Calculated properties

crystal, symmetry, case, observed, functional, remark, magnetic moment [μB per atom]
AgCo, P-6m2, on the lattice of RhCo, -, SCAN, -, 0.8
NiCoFe, I4mm, -2% biaxial strain in the (100) plane, "unstrained Fe0.333Co0.333Ni0.333 (alloy, Fm-3m): saturation moment per atom 1.702 μB (5 K, SQUID magnetometry)", PBE, -, 1.6
Cu3NiPt, R3m, +3% biaxial strain in the (0001) plane, -, PBEsol, -, 0.1
MnFe2Pd3Ni6, Pmm2, +1.6% biaxial strain in the (001) plane, -, optB88-vdW, -, 1.2
VZrHf2Se8, P-3m1, -, -, r2SCAN, -, 0.1
KMnP, P4/nmm, at 8 GPa, -, PBEsol, not the ground state, 0.4
rhombohedral CoLaO3, -, -, CoLaO3 (phase not stated): saturation moment per atom 0.14 μB (epitaxial film under tensile strain), LDA (VWN), -, 0.3
post-perovskite IrCaO3, -, -, "saturation moment per atom 0.008 μB (polycrystal, 5 K, SQUID magnetometry)", LDA, -, 0.0
MnI2, C2/m, -0.8% uniaxial strain along [010], -, PBE, -, 0.0
CrK2O3, Cmce, -, -, PBE+U, -, 0.0
Fe7Pd, Cmmm, -1% uniaxial strain along [100], -, PBE, -, 2.1
NdFeO3, Pm-3m, at 15 GPa, -, PBEsol, not the ground state, 1.2
CaMnO3, Pnma, -, -, r2SCAN, not the ground state, 0.6
Ba2NbRuO6, Fm-3m, -, -, r2SCAN, -, 0.1
Ti2WHfO8, Cmm2, -, -, PBE, -, 0.1
MnP-type FeP, -, +1.12% shear strain between [010] and [001], -, PW91, -, 0.0